Computed values

## cubic TiNiSb [F-43m]
rSCAN results
average volume per atom: 17.2 Å³ per atom
observed: volume 16.87 Å³/atom (diffraction)

## Hf3ZrSe8, sheet, +6% uniaxial strain along a shortest lattice vector, other dimensions held
PET-MAD-S 1.6 (machine-learned potential) results
strain-induced change in total energy: 27.30 meV atom⁻¹
uniaxial stress as force per unit width (positive for tension): 3.395 N/m